First-principles data

formula & space group & method & volume [Å³/atom] & lab value \\
\hline
K3Mn2F7 & I4/mmm & r2SCAN+U & 15.7 & - \\
Sr4SbPO & I4mm & r2SCAN+rVV10 & 28.4 & - \\
cubic YbPtSb & F-43m & r²SCAN & 23.6 & - \\
Cu3AsSe2S2 & C2 & r²SCAN & 19.7 & - \\
monoclinic Ca2Ru3O8 & C2/m & r²SCAN & 12.8 & - \\
monoclinic AgPb2Br5 & C2/c & r2SCAN+rVV10 & 28.9 & volume 29.22 Å³/atom (diffraction) \\
Suzuki-type Li6VCl8 & - & r2SCAN+U & 18.0 & volume 18.18 Å³/atom (diffraction) \\
hexagonal CsCrF4 & P-62m & r2SCAN+U & 17.2 & volume 17.28 Å³/atom (293 K, diffraction) \\
Ca2CuF6 & Cmce & r²SCAN & 12.8 & - \\
tetragonal LaCo2As2 & I4/mmm & r²SCAN & 17.2 & volume 17.21 Å³/atom (298 K, diffraction) \\
NbSbF10 & P-1 & r2SCAN+rVV10 & 14.2 & volume 15.69 Å³/atom (diffraction) \\
trigonal BaSrAg2As2 & P-3m1 & r2SCAN+rVV10 & 25.8 & - \\
tetragonal Sr2Nb5O9 & P4/mmm & r²SCAN & 13.0 & volume 12.91 Å³/atom (293 K, diffraction) \\
monoclinic Mn2NbS6 & C2/m & r2SCAN+rVV10 & 18.9 & - \\
monoclinic InSeS & P2_1/c & r2SCAN+rVV10 & 25.8 & - \\
NaAg3S2 & Fd-3m & r²SCAN & 19.9 & volume 19.66 Å³/atom (diffraction) \\